When lithium disilicate (Pbcn) is calculated with r2SCAN, the theoretical VBM–CBM gap is 6.1 eV. We ran HSE with spin-orbit coupling, exact exchange interpolated by composition on GaIn₃As₃Sb under −1% strain and found that its height of the lowest X or L conduction-band minimum is 0.535 eV. When the manganese indium carbide Mn₃InC (Pm3̄m) is calculated with r2SCAN, the V/N is 14 Å³ per atom. When the (103) face of Ni₃Sb₂Se₂ (C2/m) (no spin) is calculated with r2SCAN, the surface energy per unit area is 0.5 J m-2. We ran VASP (PBEsol) on gallium-doped Ge–10% Si alloy grown at 800 °C with a dopant concentration of 10^19.25 cm⁻³ and found that its log10 p (cm^-3) is 19.29, its log₁₀(solubility/cm⁻³) is 20.87 and its μ − μ_sat is -0.817 eV. When 10^16.75 cm⁻³ P-doped ZnTe from growth at 700 °C and anion share 0.4 is calculated with our DFT code (r2SCAN) (remark: in holes, at the solubility limit), the log10 of the doping limit per cubic centimeter is 19.84. We ran r2SCAN on ordered CaTe₀.₅S₀.₅ (R3̄m) and found that its V/N is 28 Å³ per atom. We ran r2SCAN on the (103) surface of Ir3Si (I4/mcm) and found that its surface energy per unit area is 2.8 J m-2. We ran r2SCAN on the Ca-Pb compound CaPb₂ (I4₁/amd) and found that its total magnetic moment per atom is 0.0 μB per atom. When the lanthanum indium sulfide LaInS₂ (R3̄m) is calculated with r2SCAN+rVV10, the theoretical VBM–CBM gap is 1.7 eV. When the potassium tungsten phosphide K₃WP₃ (P2₁3) is calculated with r2SCAN+rVV10, the V/N is 30 Å³ per atom. We ran PBE on La2Co (Pnnm) and found that its theoretical density is 6.14 g/cm^3, its E_hull (compound itself excluded from the hull) is 14 meV/atom, its crystal binding energy relative to isolated atoms is 4.59 eV per atom and its density of states at the Fermi level is 0.84 per eV per atom. We ran r2SCAN on the (101̄2) face of Ho-Cu-Pb compound HoCuPb (P6₃mc) (remark: on the Cu side of (10−12), nearest to Cu) and found that its final-state energy for CH₄ dissociation onto adjacent sites (r2SCAN) is -1.08 eV. We ran r2SCAN on the europium silver phosphide EuAgP (P6₃/mmc) and found that its largest atomic magnetic moment is 6.86 μ_B, its magnetisation μ0M is 1.23 T, its abs(P(EF)) is 100 % and its min(E_non-FM) − EFM is 16 meV per magnetic atom. We ran r2SCAN on the Sc-Ni-Zn compound ScNi₂Zn (Fm3̄m) and found that its theoretical density is 7.08 g/cm^3, its crystal binding energy relative to isolated atoms is 4.10 eV per atom and its density of states at the Fermi level is 0.69 per eV per atom. Measurements on AuSn (P63/mmc) find a volume of 22.35 Å³/atom (diffraction). We ran PBE on yuanjiangite (AuSn) and found that its V/N is 24 Å³ per atom. We ran r2SCAN on La₂ThPO₄ (P2/m) and found that its theoretical density is 6.79 g/cm^3 and its crystal binding energy relative to isolated atoms is 6.93 eV per atom. We ran DD-r2SCANH with spin-orbit coupling on the thallium scandium selenide TlScSe₂ (R3̄m) and found that its theoretical VBM–CBM gap is 1.0 eV. We ran r2SCAN on YCuPb (P63mc) and found that its heat of formation is -0.5 eV per atom. When the (001) face of W-Re-Ga compound WReGa (P4/nmm) is calculated with PET-MAD, the ETS for H₂ dissociation (relaxed and evaluated with an ML potential) is 0.61 eV and the H₂ dissociation final-state energy EFS (adjacent fragments, ML potential energies and geometries) is -0.43 eV. When La3InO6 (R-3) is calculated with r2SCAN, the theoretical density is 6.16 g/cm^3 and the E_hull (compound itself excluded from the hull) is 32 meV/atom. When TiN on 1.8 nm HfO2 and 0.5 nm SiO2, cap plane with 2 Al, oxygen plane with 2 N is calculated with our DFT code (PBE), the VT is 0.284 V, the log10 of the gate leakage J_leak is -2.61 A/cm², the channel sheet charge density is 7.62 10¹²/cm², the EWF is 4.48 eV and the work of separation is 5.39 J m-2. We ran PBE on the Cs-Pt-Pb compound CsPtPb₄ (P4/nbm) and found that its heat of formation is -0.2 eV per atom. In experiments on Gd2O3 (Ia-3), the formation enthalpy is -1819.6 kJ/mol, or -3.7718 eV/atom (298.15 K). We ran r2SCAN on A-gadolinium oxide and found that its heat of formation is -3.7 eV per atom. We ran r2SCAN on DyFeNiSi2 (I-4m2) and found that its heat of formation is -0.7 eV per atom. When BePdF4 (C2/c) is calculated with r2SCAN, the theoretical density is 4.09 g/cm^3, the E_hull (compound itself excluded from the hull) is 72 meV/atom and the crystal binding energy relative to isolated atoms is 4.29 eV per atom. We ran r2SCAN+rVV10 on GdBrCl₂ (P2₁/m) (remark: the magnetic order is undecided) and found that its largest atomic magnetic moment is 6.98 μ_B, its magnetisation μ0M is 0.81 T and its min(E_non-FM) − EFM is 0.0 meV per magnetic atom. We ran r2SCAN on Ba2Pb2ZnF10 (I4/mmm) and found that its theoretical VBM–CBM gap is 4.9 eV. We ran r2SCAN+rVV10 on the potassium calcium fluoride K₂CaF₄ (Fd3̄m) and found that its theoretical minimum direct band gap is 6.69 eV. We ran r2SCAN on MoAlGe (Fdd2) and found that its V/N is 15 Å³ per atom. Measurements on CaMoO4 (I41/a) find a band gap of 4.76 eV (single crystal, optical absorption edge). When scheelite-type calcium molybdate is calculated with HSE06, the theoretical minimum direct band gap is 4.88 eV. We ran r2SCAN on Ni2SnTe2 (P63/mmc) and found that its theoretical density is 7.71 g/cm^3, its E_hull (compound itself excluded from the hull) is -26 meV/atom, its crystal binding energy relative to isolated atoms is 3.67 eV per atom and its density of states at the Fermi level is 0.64 per eV per atom.